crystal, space group, case, functional, remark, highest zone-center phonon [cm⁻¹], expt.
CrFeO3, "R3c, rhombohedral", -, SevenNet-0 (machine-learned potential), without LO-TO splitting, 578, -
γ-TiAl, -, under an applied pressure of 9 GPa, DFT (PBEsol), without LO-TO splitting, 352, -
purple plague (AuAl2), Fm-3m, -0.8% uniaxial strain along [001], EAM (force field), without LO-TO splitting, 195, -
rhombohedral Sb, "R-3m, rhombohedral", -, r2SCAN meta-GGA, without LO-TO splitting, 157, "highest zone-centre phonon 150 cm⁻¹ (at room temperature, by Raman spectroscopy, on crystalline antimony of 99.999% purity)"
half-Heusler MgCuSn, -, -, PET-OMAD-S (machine-learned potential), without LO-TO splitting, 229, -
LiCoOSe, "R3m, rhombohedral", under an applied pressure of 3 GPa, DFT (PBEsol), without LO-TO splitting, 415, -
CuAlSi2O6, C2/c, -, MACE-MPA-0 (machine-learned potential), without LO-TO splitting, 1123, -
FePd, P3m1, -, PET-OMat-S (machine-learned potential), without LO-TO splitting, 240, -
La5ScO9, R3, -, MACE-MPA-0 (machine-learned potential), without LO-TO splitting, 579, -
Ir2Pd, "I4/mmm, tetragonal", ε_biax = -1.6% in the (001) plane, DFT (PBEsol), without LO-TO splitting, 196, -
cubic perovskite CsHgF3, "Pm-3m, cubic", ε_biax = +1.2% in the (001) plane, DFT (PBEsol), without LO-TO splitting, 378, -
InAlS3, "R32, rhombohedral", -, MACE-MPA-0 (machine-learned potential), without LO-TO splitting, 337, -
Ti2NbMoC4, "R3m, rhombohedral", -, PET-OMat-S (machine-learned potential), without LO-TO splitting, 681, -
hexagonal La2O3, P-3m1, "-3% biaxial strain in the (0001) plane, other dimensions held", DFT (PBEsol), without LO-TO splitting, 464, "unstrained La2O3 (P-3m1): highest zone-centre phonon 408 cm⁻¹ (single crystal, Raman spectroscopy)"
CsCl-type TiRu, -, -, r2SCAN meta-GGA, without LO-TO splitting, 232, -
SnSi5, "P3m1, trigonal", ε_biax = +1% in the (0001) plane, GFN1-xTB (tight binding), without LO-TO splitting, 463, -
Ba2CoMoO6, Fm-3m, -, DFT (PBE), not the ground state; without LO-TO splitting, 694, -
Li2SnMoO6, "R-3, rhombohedral", ε_biax = -4.5% in the (0001) plane, DFT-LDA, without LO-TO splitting, 872, -
Pb2SnTiO6, P4/mmm, -, MACE-MPA-0 (machine-learned potential), without LO-TO splitting, 704, -
K3Cl2Br, "P-3m1, trigonal", ε_biax = -2% in the (0001) plane, CHGNet 0.3.0 (machine-learned potential), without LO-TO splitting, 120, -
HgMnSi, "F-43m, cubic", cell parameters taken from AuMnSi, DFT (PBE), without LO-TO splitting, 245, -
GaBN2, "R3m, rhombohedral", under an applied pressure of 10 GPa, DFT (PBEsol), without LO-TO splitting, 1106, -
TiN, -, +1% strain applied along the [110] axis, GFN1-xTB (tight binding), without LO-TO splitting, 296, -
CrSi2, "P6422, hexagonal", ε_biax = -2.25% in the (0001) plane, DFT-LDA, without LO-TO splitting, 508, "CrSi2 (P6222): highest zone-centre phonon 456 cm⁻¹ (the highest Raman-active mode, at 295 K, by Raman spectroscopy, on a single crystal)"